First-principles data

According to r2SCAN+U, V₄Mn₃Cs₄O₁₅ (R3) has a volume of 19.1 Å³/atom.
At the PBEsol level, phosphorus nitride imide (P2₁2₁2₁) shows a calculated band gap of 4.75 eV.
At the r2SCAN level, NiMgLiH₆ (F-43m) shows a theoretical density of 2.54 g cm⁻³, a formation energy with respect to competing phases of 43 meV atom⁻¹, an E_coh of 2.64 eV atom⁻¹ and a D(EF) of 0.19 per eV per atom.
According to LDA, NiWP (P-62m) (compare: mixture) has a LDA equilibrium volume of 11.82 Å³/atom and an E_f (LDA) of -0.484 eV atom⁻¹.
According to r2SCAN, InBiBa₂S₅ (Cmc2₁) has a volume of 27.8 Å³/atom. Experiment gives it a volume of 27.36 Å³/atom (293 K, diffraction).
At the PBE level, Li4Y3Mg3Si4 (Immm) shows a theoretical density of 2.85 g cm⁻³, a formation energy with respect to competing phases of 122 meV atom⁻¹, an E_coh of 3.35 eV atom⁻¹ and a D(EF) of 0.44 per eV per atom.
At the r2SCAN level, LuAuIn (P-62m) (no spin) shows a volume of 21.8 Å³/atom.
At the r2SCAN level, trilithium bismuthide (Pm-3n) shows a volume of 19.2 Å³/atom.
At the PBE level, Ni₄Sc₂LuSb₃ (P3m1) shows a magnetization M of 0.00 μB/atom.
According to r2SCAN+U, Ra2UZrO6 (Fm-3m) has a K0 of 142 GPa.
According to r2SCAN+rVV10, Cs2Hg3Te4 (Pbcn) has a theoretical density of 6.73 g cm⁻³, a formation energy with respect to competing phases of -22 meV atom⁻¹ and an E_coh of 2.15 eV atom⁻¹.
According to PBEsol+DMFT at 600 K, paramagnetic, RhSrO₃ (Pm-3m) (double counting: following, kelvin: 600) has a DMFT-calculated electronic gap of the paramagnet of 0.0 eV, an effective mass enhancement from dynamical mean-field theory of 1.5, a γ_DMFT per f.u. of 18.2 mJ/(mol K²), a max. long-lived local moment mz (DMFT, PM phase) of 0.5 μ_B and a largest DMFT instantaneous local moment m_inst along the spin quantisation axis of 1.37 μ_B.
According to r2SCAN+rVV10, CdThV2O8 (I-4m2) has a theoretical density of 5.74 g cm⁻³, a formation energy with respect to competing phases of -19 meV atom⁻¹ and an E_coh of 6.20 eV atom⁻¹.
At the r2SCAN+U+rVV10 level, LiMnTiBr6 (P-1) shows a volume of 26.2 Å³/atom.
According to r2SCAN+rVV10, MgNiI2 (P3m1) has a formation energy per atom of -0.48 eV atom⁻¹.
According to PET-MAD, anharmonic (SCPH), on a structure that the potential relaxed and DFT didn't, Cu₂BaTe₂ (Pnma) (temperature: 300) has a minimum static SCPH frequency in the supercell at room temperature with a machine-learning interatomic potential of 23 cm-1, a static ω of the softest cell-doubling phonon (T = 300 K, SCPH, ML potential) of 23 cm-1, a σ^A(300 K) from SCPH using an ML potential of 0.35, a SCPH phonon free energy at room temperature using a machine learning interatomic potential of -62.0 meV atom⁻¹ and a temperature above which the structure is dynamically stable by SCPH with a machine-learning interatomic potential of 0.0 K.
According to r2SCAN+rVV10, Mg3ZnO3F2 (P3m1) has a formation energy per atom of -2.94 eV atom⁻¹.
At the r2SCAN+rVV10 level, AgCuC₂N₂ (R-3m) shows a magnetization M of 0.00 μB/atom.
At the r2SCAN level, CuRh₃Ba₂P₄ (C222) shows a formation energy per atom of -0.95 eV atom⁻¹.
According to r2SCAN, monoclinic cesium trichlorostannate (P2₁/c) has a volume of 35.4 Å³/atom. In experiments on it, the volume is 34.30 Å³/atom (diffraction).
At the r2SCAN+U level, molybdenum(V) oxide (C2/c) shows a theoretical density of 5.58 g cm⁻³, a formation energy with respect to competing phases of 60 meV atom⁻¹ and a D(EF) of 0.18 per eV per atom.
According to r2SCAN, UCo2BeSi (P4/nmm) has a shear modulus G of 74 GPa and a Young modulus of 190 GPa.
According to r2SCAN, IrLa₂O₆ (P2/c) has a volume of 14.8 Å³/atom.
At the HSE06 level, ErSbTe₃ (R3m) (remark: 4f levels left out) shows a calculated smallest direct band-gap energy Eg,dir of 1.07 eV.